Simulation summary

## beta-cristobalite SiO₂ (I-42d, tetragonal)
r²SCAN results
theoretical E_g: 6.5 eV
experiment: SiO2 (phase not stated): band gap 9.0 eV (indirect)

## ZrZnGa (F-43m)
PET-OMat-S (machine-learned potential) results
longitudinal wave velocity of the polycrystalline aggregate: 4.869 km/s
isotropic aggregate V_S: 2.485 km/s
θ_D from the mean sound velocity: 310.1 K

## Nb₂PtAu (P4/mmm, tetragonal)
LDA results
formation enthalpy: -0.4 eV/atom

## Y6Cd2AlIn3 (I4mm)
PET-MAD-S 1.6 (machine-learned potential) results
volume: 26 Å³ per atom

## AlB4N5 (I-4), +4.5% biaxial strain in the (001) plane
GGA-PBEsol results
remark: without LO-TO splitting
highest phonon wavenumber at q = 0 (without LO–TO splitting): 969 cm⁻¹

## Zr₂Ti₂CoIrSi₄ (C222, orthorhombic)
HSE12s results
theoretical E_g: 0.0 eV

## BaSrCa₂O₂Te₂ (P3m1, trigonal)
GGA-PBEsol results
static dielectric constant: 12

## TiNb2C2 (Immm)
SOGGA results
theoretical E_g: 0.0 eV

## Lu2InSn3O6 (C2/m)
PBEsol+D3(BJ) results
theoretical E_g: 0.0 eV

## ZrZn₆ (Fm-3m, cubic)
r²SCAN results
crystal density: 6.308 g/cm^3
mean distance to the closest neighbouring atom: 2.823 Å
lattice constant a: 7.985 Å
mean distance between the zinc site and the 10 closest atoms: 2.823 Å

## Ta₂RuV₂N₅ (P3m1, trigonal)
GGA-PBEsol results
volume: 10 Å³ per atom

## YScV₂O₈ (I-4, tetragonal), biaxial ε_∥ = +1.5%, (001) plane
GGA-PBEsol results
energy relative to the unstrained structure: 4.412 meV atom⁻¹
mean in-plane stress σ_∥ (positive = tensile): 4.189 GPa

## CrTiCoSi (F-43m, cubic)
SevenNet-0 (machine-learned potential) results
formation enthalpy: -0.5 eV/atom

## Sc₂InY₃N₆ (P-3m1, trigonal)
GGA-PBEsol results
volume: 13 Å³ per atom

## BaAg₂SiTe₄ (I222, orthorhombic)
GGA-PBEsol results
bulk modulus: 31 GPa

## CsRbScInO₄ (P2/m, monoclinic)
r²SCAN results
hole conductivity effective mass (directional harmonic mean): 1.230 m_e

## Ca₄S₃Se (P4/mmm, tetragonal), 0.5 GPa
r²SCAN+D4 results
lowest ω_opt(Γ) (< 0 if imaginary): 77.07 cm⁻¹
one-third of the trace of the high-frequency dielectric tensor: 4.749
mean long-wavelength refractive index: 2.179
double refraction (n_e − n_o): -0.003

## MgZn₅S₄Se₂ (P3m1, trigonal), biaxial ε_∥ = +2%, (0001) plane
PBEsol+D3(BJ) results
energy relative to the unstrained structure: 6.898 meV atom⁻¹
mean in-plane stress σ_∥ (positive = tensile): 2.660 GPa

## Mg2GeO4 (Cmc21)
r²SCAN results
one-third of the trace of the high-frequency dielectric tensor: 3.391
mean long-wavelength refractive index: 1.841
experiment: Mg2GeO4 (Fd-3m): refractive index 1.769 (powder, at 589 nm, grain immersion in white light)

## Ag₂CdSiSe₃Te (Cm, monoclinic), biaxial ε_∥ = +1.5%, (100) plane
MS2 results
theoretical direct band gap: 0.631 eV

## ZrNbCO (P4/mmm, tetragonal)
GGA-PBEsol results
mean density of states in a window of roughly ±0.2 eV centred on E_F: 0.384 states/eV per atom
average v_F: 7.522 10⁵ m/s
isotropic shear modulus μ (Hill approximation): 137.8 GPa
VRH Young's modulus: 353.1 GPa
C11: 482.8 GPa
C12: 274.1 GPa

## SnHgS₂ (P3m1, trigonal)
RPA@r²SCAN results
remark: doubtful: it includes the strain energy of another functional's geometry
formation enthalpy: -0.4 eV/atom

## Al₄BAs₅ (R3m, rhombohedral)
SevenNet-0 (machine-learned potential) results
isotropic shear modulus μ (Hill approximation): 32.18 GPa
VRH Young's modulus: 83.54 GPa
C11: 111.6 GPa
C12: 47.79 GPa
C13: 41.78 GPa
C33: 136.2 GPa

## Ti₂MoS₅Se (P3m1, trigonal)
GFN1-xTB (tight binding) results
remark: doubtful: it relaxed to a cell whose proportions differ from the given one's by over 8%
volume: 18 Å³ per atom